First-principles data

Q: What does DFT (PBEsol) give for Co$_3$Ni$_4$ (C2/m)?
A: The volume is 10.4 Å³ per atom.

Task: estimate the SevenNet-l3i5 (machine-learned potential) result for Y$_2$Zn$_2$Co (Immm) (P = 15 GPa) (remark: doubtful: it relaxed to a cell whose proportions differ from the given one's by over 8%).
Answer: volume 17.2 Å³ per atom

Task: estimate the HSE12 result for Cu$_4$Si (I4/m) (uniaxially strained by -1% along [110]).
Answer: volume 11.9 Å³ per atom

Q: What does r2SCAN meta-GGA give for Ga$_3$AlPSb$_3$ (R3m)?
A: The volume is 26.8 Å³ per atom.

Q: What does r2SCAN meta-GGA give for Hg$_4$SSe$_2$Te (R3m) (ε$_{biax}$ = +0.75% in the (10$\bar{1}$0) plane)?
A: The volume is 30.4 Å³ per atom.

Task: estimate the DFT (PBEsol) result for Zr$_3$Pt$_3$Ge$_2$Si (P$\bar{6}$2m).
Answer: volume 16.6 Å³ per atom

Task: estimate the r2SCAN meta-GGA result for NbSi2O6 (P-31m).
Answer: volume 9.1 Å³ per atom

Q: What does HSE06+D3 give for WSSe (P3m1) (ε$_{biax}$ = +1.5% in the (0001) plane)?
A: The volume is 19.5 Å³ per atom.

Task: estimate the r2SCAN meta-GGA result for Hf$_3$Au$_3$Zn$_3$Al$_2$Ga (P$\bar{1}$).
Answer: volume 16.9 Å³ per atom

Task: estimate the DFT (PBEsol) result for huanzalaite (MgWO$_4$).
Answer: volume 11.0 Å³ per atom
As measured, MgWO4 (P2/c) has a volume of 10.98 Å³/atom (diffraction).

Q: What does DFT-LDA give for LiAgPb$_2$Cl$_6$ (R3)?
A: The volume is 24.0 Å³ per atom.

Task: estimate the DFT (PBEsol) result for Ti$_8$MnWCo$_2$ (C2/m).
Answer: volume 14.3 Å³ per atom

Task: estimate the r2SCAN meta-GGA result for RuIrNi$_4$Al$_2$C (P4/mmm) (uniaxially strained by +2.4% along [110]).
Answer: volume 11.7 Å³ per atom

Task: estimate the r2SCAN+D3(BJ) result for C$_{16}$H$_6$Cl$_2$N$_4$ (P2$_1$/c).
Answer: volume 11.2 Å³ per atom
Experiment gives C16H6Cl2N4 (P21/c) a volume of 11.69 Å³/atom (296 K, diffraction).

Task: estimate the DFT (PBEsol) result for Sc5RuAg4 (P4/mmm).
Answer: volume 18.6 Å³ per atom

Q: What does HSE06 hybrid DFT give for Zr$_2$W$_3$Ni (C2) (P = 8 GPa)?
A: The volume is 16.4 Å³ per atom.